DFT results

GaAl4N5 (I4/m), -1.5% uniaxial strain along [100] | PET-MAD-S 1.6 (machine-learned potential) | volume: 8.4 Å³ per atom
cubic Y₄Ir₇Pb₆ (#229), -0.5% [001] uniaxial strain | DFT (r2SCAN) | volume: 20.5 Å³ per atom
NaTi2Cl6 (P-31m) | SevenNet-0 (machine-learned potential) | volume: 24.3 Å³ per atom
rhombohedral Sr₂TaZrO₆ (#148) | DFT (PBEsol) | volume: 13.3 Å³ per atom
orthorhombic Hf₂TaNiSi₄ (#25) | DFT (PBEsol) | volume: 15.3 Å³ per atom
HfZrO4 (Pmmn) | DFT (r2SCAN) | volume: 11.1 Å³ per atom
tetragonal CdCuAs (#109) | MACE-MPA-0 (machine-learned potential) | volume: 19.6 Å³ per atom
tetragonal CaCrRh₂ (#123), under 9 GPa | OFR2 | volume: 15.1 Å³ per atom
tetragonal Ba₂CoNi₃P₈ (#115) | DFT (PBEsol) | volume: 17.1 Å³ per atom
cubic MnHg₃Se₄ (#215), ISPIN = 1 | DFT-LDA | volume: 25.9 Å³ per atom
rhombohedral carbon dioxide (#167), under 1 GPa | HSE06+D3 | volume: 13.7 Å³ per atom; vs experiment: CO2 (Pa-3) at ambient pressure: volume = 14.82 Å³/atom (150 K, diffraction)
rhombohedral Ca₂LaBiO₆ (#148) | DFT (PBEsol) | volume: 15.3 Å³ per atom
dolomite-type Mg₀.₅Cd₀.₅CO₃, -4.5% [11-20] uniaxial strain | MACE-MPA-0 (machine-learned potential) | volume: 10.6 Å³ per atom; vs experiment: unstrained Mg0.5Cd0.5CO3 (R-3): volume = 10.30 Å³/atom (diffraction)
monoclinic sulfur mononitride (#14) | vdW-DF2 | volume: 17.8 Å³ per atom
tetragonal EuAgTeF (#129) | DFT (PBEsol) | volume: 21.0 Å³ per atom
trigonal SrSiV₂O₈ (#164) | DFT (PBEsol) | volume: 13.3 Å³ per atom